Calculated properties

| Formula | Symmetry | System | Theory | Remark | Result | experimental value |
|---|---|---|---|---|---|---|
| Ru₃Zr₃Si₂Ge | P6̄2m, hexagonal | P-62m order with 42% unlike pairs | HSE06 | doubtful: it includes the strain energy of another functional's geometry | energy per atom referenced to the P6̄2m-ordered phase with 50% unlike pairs -53.57 meV per atom | - |
| zircon-type VBiO₄ | - | - | LDA | - | direction-averaged hole mass m_h (harmonic mean) 0.800 mₑ | - |
| CrN₂ | P6₃/mmc, hexagonal | - | PET-OMat-S (machine-learned potential) | - | formation energy per atom -0.39 eV per atom | - |
| InLiRb₂H₆ | Fm3̄m, cubic | - | HSE06 | - | computed minimum direct band gap 2.537 eV; direction-averaged hole mass m_h (harmonic mean) 0.502 mₑ | - |
| B35 FeGe | - | +1.5% uniaxial strain along [0001] | r2SCAN | - | computed bandgap 0.00 eV | unstrained FeGe (hexagonal kagome (CoSn type), P6/mmm): band gap = 0 eV (metallic, no gap) |
| Zn₃Hg₃Se₄Te₂ | Cm, monoclinic | +0.8% biaxial strain in the (100) plane | SG4 | - | mean atomic volume 27.6 Å³ per atom | - |
| CrSeS | P3m1, trigonal | - | r2SCAN+rVV10 | - | net magnetization 0.74 μB/atom | - |
| low-temperature orthorhombic CuLa₂O₄ | - | +1.5% biaxial strain in the (001) plane | SevenNet-l3i5 (machine-learned potential) | - | energy difference ΔE with respect to the unstrained lattice 3.343 meV per atom; average in-plane normal stress (+ tensile, − compressive) 2.528 GPa | - |
| Ce2CoNiN | P4/mmm | - | MACE-MPA-0 (machine-learned potential) | - | lowest zone-center optical phonon frequency (negative if imaginary) -59.88 1/cm | - |
| CaCrO4 | Imma | - | PBEsol | - | onset energy of strong light absorption (abs. coeff. 10/μm) 2.788 eV; reflectance at 589 nm 18.82 %; n at 589 nm 2.533; 589 nm extinction coefficient 0.000; n at 193 nm 2.403; 193 nm extinction coefficient 1.292 | - |
| AlFe₃Ti₂ | P4/mmm, tetragonal | - | PBEsol | doubtful: the average over energy may be far from the value at the Fermi level itself, and can even change the other way | D(E) averaged from about 0.2 eV below to about 0.2 eV above E_F 0.933 states/eV per atom | - |
| ZnCd₃S₄ | P4̄3m, cubic | - | LDA | - | electron effective mass m* 0.11 mₑ | - |
| Ba2Cu2ZnO2S2 | I4/mmm | - | MACE-MPA-0 (machine-learned potential) | - | C44 30.88 GPa; Poisson's ratio (Voigt–Reuss–Hill average) 0.291; longitudinal wave speed c_L in a polycrystal 4.448 km/s; v_t (polycrystal) 2.416 km/s; θ_D from the mean sound velocity 306.7 K | - |
| monteponite (CdO) | - | - | SevenNet-l3i5 (machine-learned potential) | - | θ_D from the mean sound velocity 325.7 K | Debye temperature = 255 K (NaCl structure, diffraction, divalent-ion scattering factors, X-ray Debye-Waller factors) |
| FeMnRb₂C₆N₆ | Fm3̄m, cubic | - | mBEEF | - | largest atomic spin magnetic moment 4.532 μ_B | - |
| CdSn₃S₄ | Pm3̄m, cubic | -2.4% biaxial strain in the (001) plane | MACE-MPA-0 (machine-learned potential) | - | mean atomic volume 23.3 Å³ per atom | - |
| CuCoO₄ | I4₁md, tetragonal | at 12 GPa | PBEsol | - | ΔV/V -5.035 % | - |
| GaAl2As3 | P3m1 | +3.6% biaxial strain in the (0001) plane | PBEsol | doubtful: two programs disagree under PBEsol | energy difference ΔE with respect to the unstrained lattice 27.24 meV per atom | - |
| AlCo₂Ti₂ | Immm, orthorhombic | - | HSE06 | - | bulk modulus K 175 GPa | - |
| PtSn₂Se₆ | C2/m, monoclinic | - | r2SCAN+rVV10 | - | length of lattice vector a 13.72 angstrom; lattice constant b 3.799 angstrom; c 8.809 angstrom; D_calc 6.744 g cm⁻³; nearest-neighbor distance averaged over all atoms 2.600 angstrom; lattice angle β of the conventional cell 103.6 degrees | - |
| In₃NiMn₂ | P4/mmm, tetragonal | +3% biaxial strain in the (110) plane | PBEsol | - | length of lattice vector a 3.010 angstrom; c 10.99 angstrom; D_calc 8.567 g cm⁻³; nearest-neighbor distance averaged over all atoms 2.737 angstrom; shortest Ni nearest-neighbour distance 2.659 angstrom; largest Ni–ligand distance in the first coordination shell 3.010 angstrom | - |
| FeSnPb | Ima2 | - | PET-OMat-S (machine-learned potential) | - | mean atomic volume 20.9 Å³ per atom | - |
| Nb4TeS7 | P3m1 | +1.12% shear strain between [11-20] and [0001] | rev-vdW-DF2 | - | D(E) averaged from about 0.4 eV below to about 0.4 eV above E_F 0.537 states/eV per atom; energy difference ΔE with respect to the unstrained lattice 0.130 meV per atom; shear stress 0.184 GPa | - |
| orthorhombic SnTi₃ | - | -3% biaxial strain in the (001) plane | vdW-DF-cx | - | D(E) averaged from about 0.2 eV below to about 0.2 eV above E_F 0.939 states/eV per atom; energy difference ΔE with respect to the unstrained lattice 25.84 meV per atom; average in-plane normal stress (+ tensile, − compressive) -8.374 GPa | - |
| MnPd11 | Immm | +0.8% biaxial strain in the (001) plane | r2SCAN | not the ground state | net magnetization 0.67 μB/atom | - |
| FeRuSr₂O₆ | C2/m, monoclinic | -1% uniaxial strain along [100] | r2SCAN | doubtful: two programs disagree under PBEsol | largest atomic spin magnetic moment 3.984 μ_B; energy difference ΔE with respect to the unstrained lattice 0.935 meV per atom | - |
| Sb₂AgTe₄ | P3m1, trigonal | - | rev-vdW-DF2 | - | D(E) averaged from about 0.2 eV below to about 0.2 eV above E_F 0.481 states/eV per atom | - |
| β-InSe | - | +2% biaxial strain in the (0001) plane | PBEsol0 | - | computed bandgap 1.24 eV | unstrained InSe (P63/mmc): band gap = 1.34 eV (12 K, photoluminescence) |
| HfRu3C | Pm-3m | - | PBEsol | - | mean atomic volume 13.1 Å³ per atom | - |
| Al₂Cu₅ | I4/mmm, tetragonal | at 2.5 GPa | r2SCAN | - | reflectance at 589 nm 70.93 %; n at 589 nm 1.127; 589 nm extinction coefficient 3.315; n at 193 nm 1.248; 193 nm extinction coefficient 1.920 | - |
| AlCo₂Mn | Fm3̄m, cubic | - | r2SCAN | - | mean atomic volume 11.3 Å³ per atom | - |
| PtRu₉ | P6̄m2, hexagonal | +1.8% shear strain between [1-100] and [11-20] | MACE-MPA-0 (machine-learned potential) | - | energy difference ΔE with respect to the unstrained lattice 3.089 meV per atom; shear stress 3.917 GPa | - |